Benchmark for CuHgSBr (Pbam)

### Volume
| source | value | notes |
|---|---|---|
| DFT-r2SCAN | 23.74 Å³/atom | calculated |
| experiment | 23.72 Å³/atom | diffraction |
| experiment | 23.74 Å³/atom | diffraction |